DFT-PBEsol run on Al4Sr(100) surface in I4/mmm, No. 139, 8.8 Å thick finished: surface formation energy = 0.9 J/m²
DFT-PBE run on ordered As2S1.5Se1.5, neutral Se vacancy (VSe) (site 3 of 3) in a sheet, calculated in a cell of 30 atoms (remark: doubtful) finished: electron affinity χ = 4.2 eV
HSE06@PBE run on Ta2O5 in C2/m, No. 12, neutral O vacancy (VO) (site 1 of 3), calculated in a cell of 28 atoms finished: calculated widest gap in the density of states around E_F = 3.233 eV, calculated energy separation between the highest filled and lowest empty states = 1.817 eV; vs expt.: undoped Ta2O5 (phase not stated): band gap = 4.0 eV (approximate)
DFT-HSE06 run on BiNaS2(11-20) surface in R-3m, No. 166, 8.1 Å thick finished: calculated minimum direct band gap = 2.755 eV; vs expt.: BiNaS2 (alloy, Fm-3m): band gap = 1.4 eV (nanostructure, optical absorption)
DFT (LDA) run on Ti5ZrN6(010) surface in C2/m, No. 12, 9.2 Å thick finished: calculated E_g = 0.0 eV
DFT-PBE run on ordered Cd0.5Hg0.5ZrS3 in R32, No. 155 finished: ΔE_f = -1.0 eV/atom
SevenNet-0 (machine-learned potential) run on ordered In0.5Ga0.5BiO3 in R3, No. 146 finished: incompressibility = 95 GPa
PBEsol+D3(BJ) run on rutile GeO2(101) surface in P42/mnm, No. 136, 9.7 Å thick finished: calculated minimum direct band gap = 1.611 eV; vs expt.: bulk GeO2 (rutile, P42/mnm): band gap = 4.68 eV
DFT-PBE run on zinc-blende Si0.5Ge0.5, neutral native Ge interstitial (Ge_i), Si-rich case, periodic cell with 32 atoms (remark: doubtful) finished: defect formation energy = 3.7 eV
revPBE run on stishovite (SiO2) in P42/mnm, No. 136, (100) surface plane, 18.9 Å thick (remark: doubtful: it includes the strain energy of another functional's geometry) finished: surface formation energy = 0.8 J/m²; vs expt.: SiO2 (phase not stated): mean surface energy = 0.287 J/m² (surface free energy in vacuo)
PET-MAD-S 1.6 (machine-learned potential) run on ordered Ta0.5Nb0.5WS4 in P1, No. 1, substitutional Mo impurity at the W site (MoW) (site 2 of 2), 1-in-4 replacement (remark: doubtful: it includes the strain energy of another functional's geometry) finished: energy of substitution = -0.2 eV
r2SCAN+D3(BJ) run on GeSSe in P3m1, No. 156 finished: cell volume per atom = 21 Å3/atom
r2SCAN+rVV10 run on chalcopyrite MgSiAs2(110) surface in I-42d, No. 122, 4.2 Å thick finished: ionization energy = 5.6 eV
DFT (LDA) run on alpha-SnO in P4/nmm, No. 129, 2D sheet, 4 layers thick finished: ionization energy = 4.3 eV; vs expt.: SnO (P4/nmm): ionisation energy = 4.65 eV (film, p-type, measured in air, photoelectron spectroscopy in air)
HSEsol run on ordered Ta0.5Nb0.5P(010) surface in Imm2, No. 44, 10.0 Å thick finished: workfunction = 5.0 eV
DFT-HSE06 run on KMgBi, (100) film, about 7 Å thick (on the ordered crystal's own axes), with Hg for the outermost K finished: calculated E_g = 0.0 eV